DFT results

[PBEsol] 2H-ScCuO₂, under biaxial strain of +2.4% in the (101̄0) plane (remark: without LO-TO splitting): top optical phonon = 689 cm⁻¹
[EAM (force field)] Fe₂Co₂Pt₃ (space group I4mm) (remark: doubtful: it relaxed to a cell whose proportions differ from the given one's by over 8%; without LO-TO splitting): top optical phonon = 289 cm⁻¹
[SevenNet-l3i5+D3(BJ) (machine-learned potential)] MgSn₃O₄ (space group Cm), uniaxially strained by +1.2% along [001] (remark: doubtful: it relaxed to a cell whose proportions differ from the given one's by over 8%; without LO-TO splitting): top optical phonon = 473 cm⁻¹
[LDA] MgBe2As2 (space group P-3m1) (remark: without LO-TO splitting): top optical phonon = 487 cm⁻¹
[r2SCAN] WMoTe₄, nanosheet (remark: without LO-TO splitting): top optical phonon = 284 cm⁻¹
[r2SCAN] Sr3ZrSn2O9 (space group Pmm2) (remark: doubtful; without LO-TO splitting): top optical phonon = 788 cm⁻¹
[PBEsol] zinc-blende SiGe, under biaxial strain of +0.8% in the (001) plane (remark: without LO-TO splitting): top optical phonon = 402 cm⁻¹ [observed: Si0.5Ge0.5 (diamond-type random alloy, Fd-3m): highest zone-centre phonon 490 cm⁻¹ (film, 300 K, Raman scattering)]
[SevenNet-0 (machine-learned potential)] Zn₂CdWO₆ (space group Imm2) (remark: without LO-TO splitting): top optical phonon = 806 cm⁻¹
[PBEsol] IrPt (space group P4/mmm) (remark: without LO-TO splitting): top optical phonon = 194 cm⁻¹
[PBEsol] hexagonal-diamond germanium, pressure: 1.5 GPa (remark: without LO-TO splitting): top optical phonon = 297 cm⁻¹ [observed: Ge (4-layer polytype, P63/mmc) at ambient pressure: highest zone-centre phonon 299 cm⁻¹ (powder, Raman)]
[PET-OMat-S (machine-learned potential)] Li₃Nb₂Ir₃B (space group R3m) (remark: without LO-TO splitting): top optical phonon = 713 cm⁻¹
[PBE] SnBiSbSe₄, nanosheet (remark: without LO-TO splitting): top optical phonon = 186 cm⁻¹
[rigid-ion Morse (force field)] SnGeSi₂O₈ (space group Pmmm) (remark: without LO-TO splitting): top optical phonon = 1007 cm⁻¹
[MACE-MPA-0 (machine-learned potential)] palladium ditelluride (space group Pa3̄) (remark: without LO-TO splitting): top optical phonon = 136 cm⁻¹
[SevenNet-0 (machine-learned potential)] MgPtO2 (space group R-3m) (remark: without LO-TO splitting): top optical phonon = 581 cm⁻¹
[PBE+D3(BJ)] Ga₂TeSe (space group R3m), under biaxial strain of -0.75% in the (0001) plane (remark: without LO-TO splitting): top optical phonon = 291 cm⁻¹
[PET-OMat-S (machine-learned potential)] copper antimony disulphide (space group P3m1) (remark: without LO-TO splitting): top optical phonon = 307 cm⁻¹ [observed: CuSbS2 (orthorhombic chalcostibite, Pnma): highest zone-centre phonon 332 cm⁻¹ (film, Raman spectroscopy)]
[PBEsol] CsKF₂ (space group P4/mmm) (remark: without LO-TO splitting): top optical phonon = 206 cm⁻¹
[PBEsol] anti-Ruddlesden–Popper Ca₄Bi₂O, uniaxially strained by +1.5% along [001] (remark: without LO-TO splitting): top optical phonon = 321 cm⁻¹
[PBEsol] W2MoSi6 (space group C222) (remark: without LO-TO splitting): top optical phonon = 421 cm⁻¹
[r2SCAN] niobium monophosphide (space group I4₁md), under biaxial strain of -3% in the (110) plane (remark: without LO-TO splitting): top optical phonon = 413 cm⁻¹ [observed: unstrained NbP (non-centrosymmetric body-centred tetragonal (NbAs type), I41md): highest zone-centre phonon 389.2 cm⁻¹ (single crystal, 300 K, polarized micro-Raman)]
[PET-OMAD-S (machine-learned potential)] anatase-type SnO2 (space group I41/amd) (remark: without LO-TO splitting): top optical phonon = 719 cm⁻¹ [observed: SnO2 (rutile, P42/mnm): highest zone-centre phonon 782 cm⁻¹ (single crystal, B2g, Raman active)]
[TPSS] SiSn (space group R3̄m) (remark: without LO-TO splitting): top optical phonon = 442 cm⁻¹
[PET-OMAD-S (machine-learned potential)] W₂CAl (space group R3̄m) (remark: without LO-TO splitting): top optical phonon = 733 cm⁻¹